DFT results

Q: What does r2SCAN+rVV10 give for Ba2TiO4 (P21/c)?
A: The cell volume per atom is 17.5 A^3/atom.
When it is measured, the volume is 17.65 Å³/atom (diffraction).

Q: What does r2SCANh give for disodium ditungstate (Cmce, #64)?
A: The calculated lowest direct bandgap is 5.28 eV.

Task: estimate the r2SCAN+D3 result for L21 Ni₂MnGa.
Answer: net magnetization 1.17 μB per atom
In experiments on it, the saturation moment per atom is 1.05 μB.

Task: estimate the revPBE result for cubic perovskite KMnF3 (Pm-3m).
Answer: bulk modulus 52 GPa
Experimentally, it has a bulk modulus of 64.9 GPa (adiabatic).

Q: What does DFT (r2SCAN) give for wurtz-kesterite Li₂ZnSnSe₄?
A: The calculated lowest direct bandgap is 2.05 eV.
Experiment gives Li2ZnSnSe4 (Pc) a band gap of 2.0 eV (powder, diffuse reflectance).

Task: estimate the DFT (PBE) result for perrhenic anhydride (P2₁2₁2₁, #19) (remark: it relaxed far from the starting structure).
Answer: cell volume per atom 17.1 A^3/atom
As measured, it has a volume of 14.38 Å³/atom (diffraction).

Q: What does G₀W₀@HSE06 give for AgAlTe2 (I-42d) (on the r2SCAN+rVV10 structure)?
A: The calculated lowest direct bandgap is 2.49 eV.
As measured, it has a band gap of 2.35 eV (chalcopyrite).

Q: What does revPBE+D3 give for EuPd₂Si₂ (I4/mmm, #139) (remark: the same as without the splitting, since it is a metal in revPBE+D3)?
A: The NAC-corrected ω_max at Γ is 415 1/cm.

Q: What does MACE-MPA-0 (a learned potential that was trained on PBE), at its own relaxed structure and not DFT's give for A15 V₃Sn?
A: The ΔH_f is -0.06 eV atom⁻¹.
As measured, it has a formation enthalpy of -66.9 kJ/mol, or -0.173 eV/atom (cubic, 298 K).

Q: What does optB86b-vdW give for B2 ScAu?
A: The ΔH_f is -0.85 eV atom⁻¹.
In experiments on it, the formation enthalpy is -152 kJ/mol.

Task: estimate the B3LYP result for C15 ScIr₂.
Answer: a 7.429 Å
In experiments on it, a = 7.348 Å (diffraction).

Task: estimate the revPBE result for α-KNO3 (Pnma).
Answer: a 7.073 Å, b-axis lattice constant 5.635 Å and lattice parameter c 9.482 Å
As measured, it has a = 5.41 Å (oP20, on the paper's own axes).

Task: estimate the B3LYP result for monocalcium gallate (Pna2₁, #33) (remark: of the electrons alone, at long wavelengths).
Answer: refractive index (RI) 1.76 and refractive index anisotropy (Δn) 0.0410
In experiments on CaGa2O4 (phase not stated), the refractive index is 1.751 (at 589 nm, least principal value).

Q: What does DFT-LDA give for cubic pyrochlore Cd₂Re₂O₇?
A: The spin magnetic moment of Re is 0.07 Bohr magnetons.

Q: What does BEEF-vdW give for Ba₄Ru₃O₁₀ (Cmce, #64) (remark: in its own antiferromagnetic order)?
A: The net magnetization is 0.00 μB per atom.

Q: What does DFT-LDA give for delafossite LaCuO2 (R-3m)?
A: The a is 3.797 Å and the lattice parameter c is 16.549 Å.
When it is measured, a = 3.833, c = 17.092 Å (delafossite).

Q: What does revPBE+D3 give for barium yttrium tantalate (Fm-3m, #225)?
A: The ε_∞ is 4.58.

Task: estimate the SCAN result for defect chalcopyrite zinc selenogallate.
Answer: cell volume per atom 24.0 A^3/atom

Q: What does rev-vdW-DF2 give for zirconium dodecaboride (Fm-3m, #225)?
A: The ΔH_f is -0.24 eV atom⁻¹.

Q: What does DD-RSH-CAM give for CsDyZnTe₃ (Cmcm, #63) (on the r2SCAN+rVV10 structure) (remark: 4f levels left out)?
A: The calculated lowest direct bandgap is 2.49 eV.
When it is measured, the band gap is 2.12 eV (approximate value).

Task: estimate the r2SCAN+U with independent particles and G0W0's gap, at long wavelengths result for Ni3(BO3)2 (Pnnm) (on the r2SCAN+U structure).
Answer: refractive index (RI) 1.87 and refractive index anisotropy (Δn) 0.0339

Q: What does HSE06+D3 give for Nd₃Ni₁₃B₂ (P6/mmm, #191)?
A: The a is 4.899 Å and the lattice parameter c is 10.891 Å.
When Nd3Ni13B2 (P6/mmm) is measured, a = 5.023 Å (298 K).

Task: estimate the PBE+D3 result for alamosite (lead(II) metasilicate).
Answer: ΔH_f -2.20 eV atom⁻¹
In the lab, it shows a formation enthalpy of -1144.9 kJ/mol (alamosite, 298.15 K).

Task: estimate the an optimally tuned hybrid result for Dy4GaSbS9 (Aea2) (on the r2SCAN structure) (remark: 4f levels left out).
Answer: calculated bandgap 3.50 eV
In experiments on it, the band gap is 2.58 eV (orthorhombic).